First-principles data

r2SCAN+rVV10 run on Mg5Si2O8F2 (P21/c, monoclinic) finished: atomic volume = 10.4 Å³ per atom [observed: volume = 10.29 Å³/atom (296 K, diffraction)]
r2SCAN run on Ag2Nb (P6/mmm, hexagonal) finished: atomic volume = 17.1 Å³ per atom
r2SCAN run on fluorite-type lead fluoride finished: net magnetic moment μ = 0.00 μB per atom
r2SCAN run on Zn2Ti4O (Fd-3m, cubic) finished: theoretical density = 5.84 g/cm^3, energy relative to competing phases = 37 meV atom⁻¹, cohesion energy = 4.47 eV per atom, density of states at the Fermi energy = 0.52 per eV per atom
r2SCAN run on FeMn (Pmma, orthorhombic), (010) slab finished: γ_surf = 1.89 J/m²
r2SCAN run on murchisite (Cr5S6) (P-31c) finished: computed band-gap energy = 0.00 eV
derived from the RPA on formation and cohesion (on r2SCAN's orbitals) run on La2Zr2O7 (Fd-3m) finished: ΔEf per O atom (RPA) = -5.88 eV
r2SCAN run on K3PtH5 (P4/mbm) finished: bulk elastic modulus = 20 GPa